compound, symmetry, system, experiment, method, remark, result
wurtzite InP, P63mc, "(11-20) surface, 8.4 Å film", "InP (P63mc): band gap 1.42 eV (nanostructure, 300 K, photoluminescence)", HSE06@PBE, -, computed minimum direct band gap 2.047 eV
HfIn4GeSi2O14, Cm, -, -, MACE-MPA-0+D3(BJ) (machine-learned potential), -, E_form -2.36 eV/atom
Ag(11-20) surface, R-3m, 7.2 Å thick, Ag (Fm-3m): mean surface energy 1.13 J/m², EAM (force field), -, surface energy σ 1.08 J/m^2
Ba2ZrTiO6, Pmm2, -, -, SevenNet-0 (machine-learned potential), -, E_form -3.20 eV/atom
SrMg2FeH8, P-3m1, "(10-10) surface, 11.7 Å film", -, hybrid DFT (HSE06), doubtful, computed minimum direct band gap 3.871 eV
Sr2Si(010) surface, Pnma, 10.2 Å thick, -, RPBE, -, IP 1.49 eV
MoSeS, C2/m, -, -, PBE+D3(BJ), -, E_form -0.85 eV/atom
Al2GaSb3, I-4m2, "Se_Sb defect (next to 4 Al), 1 in every 15 substituted", -, DFT (r2SCAN), -, substitution energy 0.12 eV
SnSi3Ge4, Pmm2, "neutral Si_Sn defect, supercell size: 32 atoms", -, HSE06@PBE, -, computed largest energy gap near the Fermi level 0.919 eV; computed ε(lowest unoccupied) − ε(highest occupied) 0.919 eV
ilmenite-type MnGeO3, R-3, "neutral H interstitial, 40-atom cell, from the pure elements", -, DFT (PBE), doubtful: it includes the strain energy of another functional's geometry, formation enthalpy 2.09 eV
NiCoSi2(100) surface, P21, 13.4 Å thick, -, MACE-MPA-0 (machine-learned potential), -, surface energy σ 1.96 J/m^2
rocksalt AlN(001) surface, -, 8.1 Å thick, "bulk AlN (wurtzite, P63mc): band gap 6.2 eV (300 K, direct)", DFT (PBE), -, computed band-gap energy 3.25 eV